Calculated properties

1. CaCu2Ge2Y(11-20) surface (space group P-3m1), 4.2 Å thick: hybrid DFT (HSE06) work function Φ 3.21 eV
2. zinc-blende cadmium sulphide (space group No. 216), Be-on-Cd substitution (BeCd), 1 in 16: EV93 computed largest gap near E$_{F}$ 2.012 eV, computed E$_{gap}$ (HOMO-LUMO) 2.012 eV [lab value: undoped CdS (F-43m): band gap = 2.5 eV]
3. CoRhF6 (space group R-3), (11-20) surface, 5.0 Å film: hybrid DFT (HSE06) net magnetic moment μ 0.50 μB per atom
4. rhombohedral Ni$_{3}$Si$_{4}$ (space group No. 166), Ge-on-Si substitution (GeSi) (6-fold site), 1 in 16: DFT-LDA density of states within about 0.4 eV of the Fermi energy 0.317 states/eV per atom
5. orthorhombic Au$_{2}$PdMg$_{8}$ (space group No. 71): DFT (PBEsol) lowest optical phonon frequency at Γ (imaginary shown as negative) 52.18 cm^-1
6. Ni3In (space group Pm-3m): r²SCAN+rVV10 density of states within about 0.4 eV of the Fermi energy 0.726 states/eV per atom, spin polarisation near the Fermi level -53.02 %, maximum site-projected spin moment 0.354 μ_B
7. tetragonal Rh$_{23}$MoTi$_{8}$ (space group No. 123): DFT (r2SCAN) lattice parameter a 7.703 Å, cell length c 7.581 Å
8. trirutile V$_{2}$WO$_{6}$, P-on-O substitution ($\mathrm{P_{O}}$) (site 1 of 2), 1 in 24: r²SCAN+rVV10 energy of substitution 7.26 eV
9. hexagonal InHf$_{3}$ (space group No. 194): SCAN ΔE$_{f}$ -0.21 eV atom⁻¹
10. tetragonal PdNbTa (space group No. 129), neutral Nb on the Ta site (NbTa), 24-atom cell: hybrid DFT (HSE06) density of states within about 0.4 eV of the Fermi energy 0.618 states/eV per atom
11. monoclinic Mo$_{3}$W$_{2}$S$_{5}$Se$_{5}$ (space group No. 8): r²SCAN+D3(BJ) lattice parameter a 12.88 Å, unit cell dimension b 3.236 Å, cell length c 14.54 Å
12. monoclinic RhTeBr (space group No. 12), two-dimensional (2D) nanosheet, 3 layers: HISS+SOC IP 6.19 eV
13. tetragonal disilicon carbide (space group No. 119), Ga-on-Si substitution (GaSi) (next to 4 C), 1 in 20: TM density of states within about 0.4 eV of the Fermi energy 0.161 states/eV per atom
14. HfAuAg, (110) film, about 8 Å thick, with Cd for the outermost Ag: DFT (PBEsol) work function Φ 4.44 eV
15. Al2SiO5 (space group Cmcm): vdW-DF-cx computed band gap E$_{g}$ 5.86 eV [lab value: Al2SiO5 (Pnma): band gap = 9.1 eV (single crystal, XPS valence edge plus core-level electron energy loss onset)]
16. hexagonal ZnLaAsN(11-20) surface (space group No. 186), 6.0 Å film: DFT (PBEsol) density of states within about 0.2 eV of the Fermi energy 0.909 states/eV per atom